* AlTlS₂ [C2/c]: PBEsol enthalpy of formation -0.86 eV per atom
* Al6As5Sb [P-4m2]: LDA (remark: doubtful: it includes the strain energy of another functional's geometry) enthalpy of formation -0.39 eV per atom
* IrV₂Ti [F4̄3m]: RPA@r²SCAN enthalpy of formation -0.50 eV per atom
* ZnMgSe₂ [Pna2₁]: r2SCAN enthalpy of formation -1.15 eV per atom
* K2Bi2O2SSe [P4mm]: BEEF-vdW enthalpy of formation -0.82 eV per atom
* PtSi [Cmcm]: HSE06 (remark: doubtful: it includes the strain energy of another functional's geometry) enthalpy of formation -0.71 eV per atom [experiment: PtSi (Pnma): formation enthalpy -120 kJ/mol, or -0.62 eV/atom (298.15 K)]
* InNa₂SbI₆ [R3]: HSE06 enthalpy of formation -0.88 eV per atom
* PdKCsO₂ [C2/m]: LDA (remark: doubtful: it includes the strain energy of another functional's geometry) enthalpy of formation -1.21 eV per atom
* SnCaO₃ [Imma]: LDA (remark: doubtful: it includes the strain energy of another functional's geometry) enthalpy of formation -2.60 eV per atom
* Al₄PdSi [R3̄m]: HSE06 (remark: doubtful: it includes the strain energy of another functional's geometry) enthalpy of formation -0.36 eV per atom
* CuRhIrTi [Pmmm]: r²SCAN+D3(BJ) enthalpy of formation -0.58 eV per atom
* AlRuNb [P6̄m2]: WC enthalpy of formation -0.28 eV per atom
* Ga₂Br₄ICl [Cm]: rVV10 enthalpy of formation -0.99 eV per atom
* rocksalt MgSe: RPA@r²SCAN enthalpy of formation -1.52 eV per atom [experiment: formation enthalpy -272 kJ/mol (NaCl type (B1), 298 K)]
* SnTlSe₃ [P3̄1m]: r²SCAN+D3(BJ) enthalpy of formation -0.24 eV per atom
* CSi13 [R3m]: PET-OMat-S (machine-learned potential) enthalpy of formation 0.13 eV per atom